First-principles data

Task: estimate the DFT-PBEsol result for Li4NiPtSe4 (Cm).
Answer: calculated band gap 0.2 eV

Q: What does SOGGA give for Cu3BiTe4 (P-43m)?
A: The reflectance at 589 nm is 39.35 %, the refractive index at 589 nm is 2.948, the extinction coefficient at 589 nm is 1.964, the refractive index at 193 nm is 1.437 and the extinction coefficient at 193 nm is 1.842.

Task: estimate the vdW-DF3-opt1 result for gold indium antimonide (Au2In2Sb) (P-3m1) (+2% biaxial strain in the (0001) plane).
Answer: density of states within about 0.2 eV of the Fermi level 0.427 states/eV per atom

Q: What does vdW-DF3-opt2 give for the Sc-Rh compound ScRh (P4/mmm)?
A: The formation energy is -1.1 eV/atom.
When ScRh (Pm-3m) is measured, the formation enthalpy is -189 kJ/mol (powder, direct synthesis calorimetry).

Q: What does DFT (LDA) give for the Ru-Co compound Ru3Co2 (I4/mmm)?
A: The density of states within about 0.2 eV of the Fermi level is 1.277 states/eV per atom, the spin polarisation near the Fermi level is -8.72 %, the largest spin moment on one atom is 0.981 μB, the magnetocrystalline anisotropy (positive for an easy axis) is -0.027 meV/atom, the magnetocrystalline anisotropy per volume (positive for an easy axis) is -0.366 MJ/m³ and the orbital moment of the most magnetic element is 0.041 μB.

Q: What does PET-OMat-S (machine-learned potential) give for Fe2AlGe (Pmmm) (P4/mmm order with 33% unlike pairs)?
A: The volume is 12 Å³/atom.

Q: What does DFT (r2SCAN) give for calcium palladium ruthenium germanide (CaPdRuGe2) (I-4m2)?
A: The calculated band gap is 0.0 eV.

Task: estimate the r²SCAN+rVV10 result for cadmium tin sulfide (CdSn2S3) (I4/mmm) (I4/mmm order).
Answer: volume 23 Å³/atom

Q: What does DFT (r2SCAN) give for La2S2Te (I4/mmm)?
A: The onset of strong absorption (10 per μm) is 2.433 eV, the reflectance at 589 nm is 28.93 %, the refractive index at 589 nm is 3.307, the extinction coefficient at 589 nm is 0.250, the refractive index at 193 nm is 1.778 and the extinction coefficient at 193 nm is 1.638.

Q: What does SOGGA11 give for the Pt-Pd-Ag-Au compound PtPd4Ag3Au (Imm2) (+3.38% shear strain between [001] and [100])?
A: The density of states within about 0.2 eV of the Fermi level is 0.570 states/eV per atom.

Task: estimate the SevenNet-0 (machine-learned potential) result for the Ca-La-Ir compound Ca2LaIr (Cmcm).
Answer: formation energy -0.4 eV/atom

Task: estimate the hybrid DFT (HSE06) result for TaSbRh6 (P4/mmm) (-1.2% uniaxial strain along [110]).
Answer: volume 14 Å³/atom

Task: estimate the hybrid DFT (HSE06) result for CaLaPt2Si4 (Amm2).
Answer: volume 19 Å³/atom

Task: estimate the DFT (r2SCAN) result for vanadium indium oxide (V2InO6) (C2/m) (+2.25% biaxial strain in the (001) plane).
Answer: lattice constant a 9.651 Å, lattice constant b 3.645 Å, lattice constant c 6.680 Å, density 4.934 g/cm³, mean distance to the nearest neighbour 1.827 Å and shortest distance from In to its first shell of neighbours 2.148 Å

Q: What does GW (G₀W₀@HSE06) give for La4Y3AlO12 (P-1) (+1.2% biaxial strain in the (100) plane) (remark: doubtful: the run may have ended in a false, metastable or unconverged electronic or spin state)?
A: The calculated smallest direct gap is 6.751 eV.

Task: estimate the HSE06+D3 result for C3H8ClNO4 (P21/c) (at 2 GPa).
Answer: volume 8 Å³/atom
Experiment gives C3H8ClNO4 (P21/c) at ambient pressure a volume of 9.71 Å³/atom (293 K, diffraction).